Calculated properties

NdZnSbO in P4/nmm / HSE06 (remark: 4f levels left out) / calculated smallest direct gap: 0.76 eV
TlBa3H in Pm-3m / r2SCAN / mean atomic volume: 35.4 Å³ per atom
thorium diantimonide in P4/nmm / PBEsol / logarithmically averaged phonon energy ħω_log: 11.1 meV / λ⟨ω²⟩: 43 meV²
Li4SeBr2 in R3m / r2SCAN, of the electrons alone / birefringence: 0.012 / real part of the refractive index: 1.786
Nb2MoAsTe3 in P21/m / r2SCAN+rVV10 / formation enthalpy: -0.48 eV/atom
BeBrCl in Cmmm / r2SCAN+rVV10 / mean atomic volume: 22.8 Å³ per atom
NbSiB in Cmcm / r2SCAN / formation enthalpy: -0.60 eV/atom
Sn2AcRbO6 in Cm / r2SCAN / mean atomic volume: 13.8 Å³ per atom
AsTeI in C2/m / r2SCAN+D4 / magnetic moment: 0.00 μB per atom
TiLiRbO3 in Cmcm / PBEsol (remark: without LO-TO splitting) / highest phonon wavenumber at q = 0 (without LO–TO splitting): 800 cm-1
HgRuCsAs in Pmmn / r2SCAN / mean atomic volume: 29.9 Å³ per atom
PtAg3 in Pm-3m / anisotropic Eliashberg theory in PBEsol / superconducting transition temperature from anisotropic Eliashberg theory: 0.0 K
LaAsTe in P21/m / r2SCAN+D4 / ⁷⁵As NQR frequency: 123.8 MHz
BiCsO2 in Pma2 / r2SCAN+rVV10 / mean atomic volume: 24.8 Å³ per atom
selenium(IV) oxide in P41212 / r2SCAN+rVV10 / mean atomic volume: 13.9 Å³ per atom [experimental value: SeO2 (P42/mbc): volume 14.75 Å³/atom (286 K, diffraction)]
Ru3Hf2Si in P63/mmc / PBE / formation enthalpy: -0.61 eV/atom
RhMgCaH6 in F-43m / r2SCAN with the coupling to phonons / electronic heat capacity coefficient γ_el (r2SCAN functional): 10.55 mJ/(mol K²)
KNaBe2F6 in P1 / HSE06, on the structure from r2SCAN+rVV10, of the electrons alone, at long wavelengths / index of refraction calculated with HSE06: 1.316 / HSE06 birefringence: 0.007
ordered Ba0.5Sr0.5AuSb in P-6m2 / anisotropic Eliashberg theory in PBEsol, with spin-orbit coupling / superconducting transition temperature from anisotropic Eliashberg theory including spin-orbit coupling: 0.0 K
Bi4Se2S in R-3m / optB86b-vdW / formation enthalpy: -0.28 eV/atom
Th2O2SeS in P4/nmm, temperature: 300 / Boltzmann equation in r2SCAN / direction-averaged lattice contribution to the thermal conductivity at 300 K from Boltzmann transport theory at the r2SCAN level: 6.72 W/m-K
AlSiTe3 in P-31m, temperature: 300 / r2SCAN+rVV10 / largest principal value of the lattice thermal conductivity tensor at 300 K from r²SCAN with van der Waals interactions: 6.5 W/m-K / lattice contribution to the thermal conductivity at 300 K (directional average, single isotope per element, r2SCAN + BTE): 4.85 W/m-K / τ_4ph⁻¹/τ_tot⁻¹ for heat-carrying modes (r2SCAN-BTE, T = 300 K): 7 % / mean free path above which phonons carry half of the heat at 300 K (Boltzmann transport, r²SCAN): 54.6 nm
In2Ca in P63/mmc / r2SCAN, from the optical spectrum / Drude plasma frequency: 2.06 eV
Cs3Sb2I6Cl3 in P3m1 / r2SCAN+rVV10 / magnetic moment: 0.00 μB per atom
Al3B4N in R3m / r2SCAN / magnetic moment: 0.00 μB per atom
tellurium(IV) oxide in C2/c, NM calculation / r2SCAN+rVV10 / mean atomic volume: 15.3 Å³ per atom [experimental value: TeO2 (P41212): volume 14.70 Å³/atom (diffraction)]
ZrSe2Cl2 in C2/m / r2SCAN+rVV10 / mass per unit volume: 4.28 g cm⁻³ / energy relative to competing phases: -9 meV/atom / E_coh: 4.39 eV/atom
Tl3AsTe3 in R3m / r2SCAN+rVV10 / mass per unit volume: 7.58 g cm⁻³ / energy relative to competing phases: 20 meV/atom / E_coh: 2.74 eV/atom
ZnThTeO6 in P312 / r2SCAN with spin-orbit coupling / spin splitting at the top of the valence band with the r2SCAN meta-GGA: 74 meV / spin splitting at the bottom of the conduction band with the r2SCAN meta-GGA: 1 meV / r²SCAN conduction-band-edge Rashba constant: 0.09 eV Å / fraction of the CBM spin texture along a single axis (r2SCAN): 56 % / overall uniaxial spin fraction at the conduction band minimum in r²SCAN: 56 %
LuZrGe in P4/nmm / linear response in PBEsol / electron-phonon coupling strength: 0.44
BaLaAgCl6 in P-6 / PBEsol / mass per unit volume: 4.41 g cm⁻³
RaTeI in P4bm, gap: own, wavelength: 589, thickness: 500 / r2SCAN with independent particles and r2SCAN's gap, where absorption reaches 1 per μm (remark: by direct transitions alone, 0.05 eV above the indirect gap) / photon energy at which the absorption coefficient reaches 1 μm⁻¹: 1.23 eV